First-principles data

When Ta2O5 (phase not stated) is measured, the band gap is 4.0 eV (n-type).
Q: What does PBE give for the orthorhombic tantalum pentoxide(010) surface [Pmmn] (slab thickness = 13.0 Å)?
A: The theoretical energy gap is 0.9 eV.

Task: estimate the HSE06 result for monoclinic BiSbTe$_{3}$ [P2/m].
Answer: theoretical energy gap 0.3 eV

Q: What does PBE give for a slab cut parallel to the (001) plane of cesium chloride (ca. 11 Å thick, outermost cesium exchanged for rubidium)?
A: The theoretical energy gap is 4.4 eV.

Q: What does PBEsol give for the trigonal Mg$_{3}$STe$_{2}$(11$\bar{2}$0) surface [P3m1] (slab thickness = 8.7 Å)?
A: The theoretical energy gap is 2.4 eV.

Q: What does PBEsol give for cubic VZn$_{3}$ [Pm$\bar{3}$m]?
A: The theoretical energy gap is 0.0 eV.

Task: estimate the PBE result for the trigonal Ga$_{2}$AlAs$_{3}$(11$\bar{2}$0) surface [P3m1] (slab thickness = 8.1 Å).
Answer: theoretical energy gap 1.1 eV

In experiments on Si0.5Ge0.5 (alloy, amorphous), the optical gap is 1.43 eV (film, hydrogenated a-Si,Ge:H, about 50 at.% Ge, magnetron sputtered, Tauc plot).
Q: What does HSE06 give for zinc-blende SiGe?
A: The theoretical energy gap is 1.2 eV.

Task: estimate the HSE06@PBE result for monoclinic Mg$_{2}$ZnAl$_{2}$Si$_{3}$N$_{8}$ [Pm].
Answer: theoretical energy gap 3.6 eV

Task: estimate the r2SCAN result for the orthorhombic TiSnSe$_{4}$(110) surface [Imma] (slab thickness = 7.8 Å).
Answer: theoretical energy gap 0.4 eV

Q: What does SCAN give for the monoclinic CaMgH$_{4}$(100) surface [P2$_{1}$/m] (slab thickness = 11.5 Å)?
A: The theoretical energy gap is 3.0 eV.

Task: estimate the PBE result for the orthorhombic ZrTiSi$_{4}$(110) surface [F222] (slab thickness = 6.4 Å).
Answer: theoretical energy gap 0.0 eV

Task: estimate the GLLB-SC result for the (11-20) surface of CdZnS2 [P3m1] (4.0 Å film).
Answer: theoretical energy gap 4.6 eV

As measured, SiO2 (phase not stated) has a band gap of 8.8 eV.
Q: What does HSE06+D3(BJ) give for triclinic silica [P1]?
A: The theoretical energy gap is 7.5 eV.

Q: What does PBE give for the monoclinic lutetium tantalate(010) surface [Pc] (slab thickness = 15.3 Å)?
A: The theoretical energy gap is 3.9 eV.

Q: What does PBEsol give for cubic ZrHO [F$\bar{4}$3m]?
A: The theoretical energy gap is 0.0 eV.

Q: What does PBE+D3(BJ) give for TiZrPTe2 [R3m]?
A: The theoretical energy gap is 0.0 eV.

Task: estimate the LDA result for the tetragonal Pb$_{4}$SnSe$_{5}$(100) surface [I4/mmm] (slab thickness = 6.4 Å).
Answer: theoretical energy gap 0.0 eV

Q: What does LDA give for orthorhombic HZO [Pmmn]?
A: The theoretical energy gap is 4.2 eV.

Task: estimate the HSE06 result for a 2D slab of rhombohedral BiSbSeTe$_{2}$ [R3m] (3 monolayers).
Answer: theoretical energy gap 0.5 eV

Q: What does PBEsol give for rhombohedral Mg$_{2}$TeSe [R$\bar{3}$m]?
A: The theoretical energy gap is 0.5 eV.

Task: estimate the HSE06@PBE result for the monoclinic SnGeSTe(010) surface [Cm] (slab thickness = 8.4 Å).
Answer: theoretical energy gap 1.3 eV

Q: What does HSE06@PBE give for Ga3Sb2P [Imm2]?
A: The theoretical energy gap is 0.8 eV.

Task: estimate the PBE result for triclinic Mg$_{4}$SnSiGe$_{2}$O$_{12}$ [P1].
Answer: theoretical energy gap 0.5 eV

Q: What does LDA give for tetragonal Ba$_{2}$ZnN$_{2}$ [I4/mmm]?
A: The theoretical energy gap is 0.3 eV.

Task: estimate the PBEsol result for LaYTaNbO8 [C2].
Answer: theoretical energy gap 3.6 eV

Q: What does HSEsol give for the trigonal Cd$_{3}$Se$_{2}$Te(11$\bar{2}$0) surface [P3m1] (slab thickness = 8.8 Å)?
A: The theoretical energy gap is 2.1 eV.

Q: What does PBEsol give for a slab cut parallel to the (111) plane of tantalum (ca. 13 Å thick, outermost tantalum exchanged for niobium)?
A: The theoretical energy gap is 0.0 eV.

Q: What does PBE give for the trigonal Al$_{2}$NP(11$\bar{2}$0) surface [P3m1] (slab thickness = 3.5 Å) (remark: doubtful)?
A: The theoretical energy gap is 2.7 eV.

Experiment gives Al0.75Ga0.25N (alloy, wurtzite, P63mc) a band gap of 5.25 eV (film, 300 K, deep-UV photoluminescence).
Q: What does PBE0 give for Al3GaN4 [P-43m]?
A: The theoretical energy gap is 5.4 eV.

Task: estimate the PBE result for monoclinic Al$_{5}$GaSb$_{6}$ [Cm].
Answer: theoretical energy gap 0.8 eV

Q: What does PBEsol give for the monoclinic Hf$_{6}$Al$_{2}$CN(110) surface [C2/m] (slab thickness = 9.5 Å)?
A: The theoretical energy gap is 0.0 eV.

Q: What does r2SCAN+SOC give for the orthorhombic ZrTiN(100) surface [Cmmm] (slab thickness = 6.9 Å)?
A: The theoretical energy gap is 0.0 eV.